Simulation summary

| compound | space group | functional | average volume per atom [Å3/atom] | experiment |
|---|---|---|---|---|
| Ba2Sr3 | R-3m | DFT (r2SCAN) | 60.9 | - |
| Zn2NBr | Pnma | DFT (r2SCAN) | 18.1 | - |
| In4SnSe7 | Pmn2_1 | r2SCAN+rVV10 | 30.6 | - |
| Mg7In | P-6m2 | DFT (r2SCAN) | 22.4 | - |
| Ba8Si6Bi | Pbcn | DFT (r2SCAN) | 35.3 | - |
| Zr3PdIn4 | P4/mmm | DFT (r2SCAN) | 20.8 | - |
| LiMgGa2Br5 | Cmc2_1 | r2SCAN+rVV10 | 26.7 | - |
| C5H3N3O5 | Pna21 | r2SCAN+rVV10 | 9.9 | volume 10.66 Å³/atom (298 K, diffraction) |